DFT results

At the hybrid DFT (HSE06) level, Sc2GeO4 (space group Fd-3m) (at 4 GPa) shows a calculated band gap of 3.15 eV.
At the DFT (r2SCAN) level, As2 Fe1 Pd1 Sr1 (space group F222) (under uniaxial strain of +2.4% in the [001] direction, other dimensions fixed) shows a calculated band gap of 0.00 eV.
In experiments on unstrained Mn5Ge3 (P63/mcm), the band gap is 0 eV (metallic, no gap). At the PBEsol+DMFT level, hexagonal Mn<sub>5</sub>Ge<sub>3</sub> (space group P6<sub>3</sub>/mcm) (-1.2% (0001) biaxial strain) shows a calculated band gap of 0.00 eV.
According to DFT (r2SCAN), Rb2KCu3Sb2 (space group R-3m) has a calculated band gap of 1.49 eV.
At the hybrid DFT (HSE06) level, I5 Na1 Rb4 (space group Immm) shows a calculated band gap of 4.72 eV.
At the HSEsol level, Ga2 Se2 Te1 (space group P1) (+2.4% (001) biaxial strain) shows a calculated band gap of 1.86 eV.
At the PBEsol+DMFT level, Co1 Ni1 Pt2 W2 (space group P4mm) shows a calculated band gap of 0.00 eV.
As measured, Ba2BiTaO6 (R-3) has a band gap of 3.2 eV (film, 40 nm, optical absorption). According to HSE06@PBE, Ba2BiTaO6 (space group Amm2) has a calculated band gap of 1.70 eV.
At the r2SCAN+SOC level, Al2 Co1 Ir1 (space group P4/mmm) (lattice parameters set to IrCoGa<sub>2</sub> values) shows a calculated band gap of 0.00 eV.
At the DFT (PBEsol) level, Hg3 S5 Zn2 (space group I-4m2) (under uniaxial strain of +1% in the [001] direction, other dimensions fixed) shows a calculated band gap of 0.19 eV.
At the DFT (r2SCAN) level, Al3 Ga1 Mn1 (space group Imma) (spin polarization neglected) shows a calculated band gap of 0.00 eV.
According to HSEsol, Ca1 Mn1 Sb2 (space group P4/nmm) has a calculated band gap of 0.00 eV.
Experimentally, unstrained LiO (P63/mmc) has an optical gap of 3.0 eV (powder, 295 K, UV/Vis diffuse reflectance). According to DFT (PBEsol), Föppl-structure LiO (-1.5% (10-10) biaxial strain) has a calculated band gap of 2.16 eV.
At the hybrid DFT (HSE06) level, Ba1 Ca1 Se1 Te1 (space group P2<sub>1</sub>/m) (Pm chemical order, 50% hetero-pairs) shows a calculated band gap of 2.27 eV.
According to hybrid DFT (HSE06), C1 Ge5 Si5 Sn1 (space group P3m1) has a calculated band gap of 0.00 eV.
At the hybrid DFT (HSE06) level, B3 In1 N4 (space group R3m) shows a calculated band gap of 1.10 eV.
At the hybrid DFT (HSE06) level, In3BSb4 (space group R-3m) (at 6 GPa) shows a calculated band gap of 0.00 eV.
At the DD-r2SCANH level, Cd1 O4 Rb2 Ti1 (space group I-4) shows a calculated band gap of 6.12 eV.
According to HSE06+D3, Cl1 Mn1 O3 (space group Cmc2<sub>1</sub>) has a calculated band gap of 3.24 eV.
According to hybrid DFT (HSE06), Cd1 Pb1 Se2 (space group P3m1) has a calculated band gap of 1.39 eV.
According to hybrid DFT (HSE06), Se1 V1 (space group Cmcm) has a calculated band gap of 2.25 eV.
According to PBE0, MgHg5S6 (space group R32) (on the lattice of MgHg5Se6) (remark: doubtful) has a calculated band gap of 1.17 eV.
According to rVV10, As3SeS2Cl3 (space group P1) (P1 order with 40% unlike pairs) has a calculated band gap of 0.00 eV.
According to evGW0@r2SCAN, Mg2Zn4S5Te (space group P3) has a calculated band gap of 3.98 eV.